Calculated properties

Rb₂Al₂Se₃S (space group P1, triclinic) by PBEsol+D3(BJ) → calculated E_g (direct) 2.737 eV
Ga4AlSb2As3 (space group Imm2) by HSE06 → calculated E_g (direct) 1.035 eV
MgZn₂O₃ (space group P-3m1, trigonal), biaxially strained by +1.6% in the (0001) plane by HSE06 → calculated E_g (direct) 3.234 eV, strain energy E_s 5.326 meV/atom, mean in-plane stress σ_∥ (positive = tensile) 5.641 GPa; vs experiment: MgZn2O3 (alloy, P63mc): band gap = 3.99 eV (film, optical transmission)
In3Ga2P2As3 (space group Imm2), -3.6% biaxial strain in the (010) plane by TPSSh → calculated E_g (direct) 0.835 eV
LiCa₂AgCl₆ (space group R3, rhombohedral), biaxially strained by -1% in the (0001) plane by HSE06 → calculated E_g (direct) 5.305 eV, strain energy E_s 0.804 meV/atom, mean in-plane stress σ_∥ (positive = tensile) -0.437 GPa
NiZnSi6N6 (space group Fm-3m) by r²SCAN → calculated E_g (direct) 0.807 eV
InGaAl₆P₈ (space group Cm, monoclinic) by HSE06 → calculated E_g (direct) 2.395 eV
K₂TeBrCl₅ (space group I4mm, tetragonal), -1.2% axial strain in the [100] direction by HSE06 → calculated E_g (direct) 3.406 eV, strain energy E_s 0.103 meV/atom, σ (uniaxial, tension positive) -0.218 GPa
C4H5N2O3P (space group P21/c), at 2 GPa by r2SCAN+D3(BJ) → calculated E_g (direct) 2.642 eV
Rb₄KI₅ (space group Immm, orthorhombic) by LDA → calculated E_g (direct) 3.575 eV
Li6UO6 (space group R-3m) by DSH → calculated E_g (direct) 6.504 eV
Mg2ZnP2 (space group Ibam) by r²SCAN → calculated E_g (direct) 0.310 eV
B-type scandium(III) oxide by SG4 → calculated E_g (direct) 3.769 eV; vs experiment: Sc2O3 (Ia-3): band gap = 5.7 eV
InSnTe (space group R-3m, rhombohedral) by optPBE-vdW (remark: doubtful: the k-points may have missed a band edge, or a crossing of bands) → calculated E_g (direct) 0.255 eV
CsRbK₂Sr₄Bi₄ (space group I4mm, tetragonal), biaxially strained by +0.8% in the (001) plane by HSE06 → calculated E_g (direct) 1.260 eV, hole conductivity effective mass (directional harmonic mean) 0.807 m_0, median optical transition energy 3.419 eV
Mg₃HgS₂Se₂ (space group R3m, rhombohedral) by HSE06 → calculated E_g (direct) 2.150 eV
6H-silicon carbide (space group P6₃mc, hexagonal), [11-20], [1-100] shear strain component = +1.8% by DD-RSH-CAM → calculated E_g (direct) 4.335 eV; vs experiment: unstrained SiC (3C, F-43m): smallest direct gap = 6.0 eV (298 K)
InO (space group P41212) by HSE06 → calculated E_g (direct) 3.658 eV, median optical transition energy 6.423 eV
Ba₃SrGe₂O₆ (space group P-3m1, trigonal), biaxially strained by -1% in the (10-10) plane by HSE06 → calculated E_g (direct) 3.167 eV, hole conductivity effective mass (directional harmonic mean) 0.997 m_0, strain energy E_s 0.657 meV/atom, mean in-plane stress σ_∥ (positive = tensile) -0.699 GPa
Bi₂OS₂ (space group P4/nmm, tetragonal) by HSE06+D3 → calculated E_g (direct) 1.336 eV; vs experiment: optical gap = 0.99 eV (from a Tauc plot that assumes a direct transition, at an unstated temperature, by diffuse reflectance, on a powder)
LiAl2TaO6 (space group R-3) by LDA → calculated E_g (direct) 4.403 eV
Zn₃Al₂S₅Se (space group R3, rhombohedral) by r2SCANh → calculated E_g (direct) 3.510 eV
scheelite strontium tungstate by DD-RSH-CAM → calculated E_g (direct) 7.776 eV
Cd5Be3Se6Te2 (space group R3m) by PBEsol (remark: doubtful: the gap is so narrow that the bands may be crossed or inverted) → calculated E_g (direct) 0.019 eV